compound	space group	case	functional	remark	result	lab value
L12 InAg3	-	-	LAK	-	wavenumber of the lowest-lying optical phonon at the Brillouin zone centre (negative if imaginary) 94.78 1/cm	-
CoNiGeSi	Pmmm	at 3 GPa	DFT-PBE	-	computed E_gap 0.00 eV	-
SnSi3O8	C2/m	Cm configuration	r²SCAN+D3(BJ)	doubtful: it includes the strain energy of another functional's geometry	energy difference ΔE with respect to the P2/m ordered configuration -9.223 meV atom⁻¹	-
ZnMgO2	P3m1	-	DFT-r2SCAN	-	computed smallest direct gap 2.213 eV	ZnMgO2 (alloy, P63mc): band gap = 4.5 eV (film)
WTaO5	Amm2	-	DFT-PBEsol	-	heat of formation -2.47 eV/atom	-
Mo3NbC2N2	P3m1	uniaxial strain ε = +1.6% along [11-20]	DFT-r2SCAN	-	computed E_gap 0.00 eV	-
Ga3InO6	Cm	pressurized to 9 GPa	HSE06@PBE	-	computed E_gap 3.76 eV	(In0.25Ga0.75)2O3 (alloy): band gap = 4.55 eV (film)
AgCrSi	Pnma	-	DFT-PBE	-	cell volume per atom 15.5 Å³ per atom	-
CSi7	R3	-	DFT-PBEsol	-	density 2.783 g cm⁻³; ⟨dNN⟩ 2.078 Å; length of lattice vector a 8.753 Å; c 5.628 Å; average distance from the C site to its 4 nearest neighbors 1.962 Å	-
TiO2	Fd-3m	+1.5% (001) biaxial strain	DFT (LDA)	-	low-frequency dielectric constant 6.9	unstrained TiO2 (phase not stated): static permittivity = 104 (ceramic, microwave)
C14 YOs2	P63/mmc	-	DFT-r2SCAN	-	heat of formation -0.37 eV/atom	formation enthalpy = -74.4 kJ/mol (powder, direct synthesis calorimetry at 1473 K)
CuMgO2	P4mm	-	rev-vdW-DF2	doubtful	N(E) within ~0.4 eV of EF 0.333 states/eV per atom	-
rutile FeF2	P42/mnm	+1% uniaxial strain along [100]	r²SCAN0	-	computed smallest direct gap 4.867 eV; maximum local spin moment 3.760 μB	unstrained FeF2 (rutile, P42/mnm): ordered moment = 4.05 μB (powder, for Fe, neutron diffraction)
Fe2PtNi	P4mm	+1% uniaxial strain along [001]	MACE-MPA-0 (machine-learned potential)	-	strain energy per atom 0.817 meV atom⁻¹; uniaxial stress (+ tensile, − compressive) 2.045 GPa	-
HfTi2CN2	I4/mmm	-	DFT-PBEsol	-	heat of formation -1.58 eV/atom	-
Sn2CGe	Pmn21	pressurized to 1 GPa	DFT-PBEsol	-	length of lattice vector a 3.866 Å; b lattice parameter 7.969 Å; c 5.480 Å; density 6.335 g cm⁻³; ⟨dNN⟩ 2.291 Å; minimum first-shell distance around Ge 2.566 Å	-
Bi2Cs	Fd-3m	-	PBEsol+D3(BJ)	doubtful: the k-mesh, or the interpolation on it, may be too coarse	N(E) within ~0.2 eV of EF 0.705 states/eV per atom	-
NbTaAg2O6	C2	-	DFT-PBEsol	-	heat of formation -1.97 eV/atom	-
IrRu	P-6m2	-0.5% (10-10) biaxial strain	DFT-PBE	-	N(E) within ~0.2 eV of EF 0.908 states/eV per atom; mean Fermi velocity ⟨vF⟩ 5.405 10⁵ m/s; strain energy per atom 1.611 meV atom⁻¹; average in-plane stress (σxx + σyy)/2 (tensile > 0) -3.586 GPa	-
LuScS3	R-3c	-	DFT-PBE	-	cell volume per atom 23.6 Å³ per atom	-
Pt2FeCuF12	P-1	uniaxial strain ε = -1.5% along [100]	MACE-MPA-0 (machine-learned potential)	-	strain energy per atom 0.371 meV atom⁻¹; uniaxial stress (+ tensile, − compressive) -0.565 GPa	-
SnGe	Pmma	uniaxial strain ε = +0.8% along [100]	GFN1-xTB (tight binding)	-	cell volume per atom 28.3 Å³ per atom	-
TaPb2ScO6	Pmm2	-	DFT-PBEsol	-	length of lattice vector a 4.007 Å; b lattice parameter 8.103 Å; c 4.172 Å; density 9.028 g cm⁻³; ⟨dNN⟩ 2.045 Å	-
BiSbTe3	R3m	-	CHGNet 0.3.0+D3(BJ) (machine-learned potential)	without LO-TO splitting	highest Γ-point phonon frequency 141 1/cm	BiSbTe3 (alloy, R-3m): highest zone-centre phonon = 155.5 cm⁻¹ (Raman)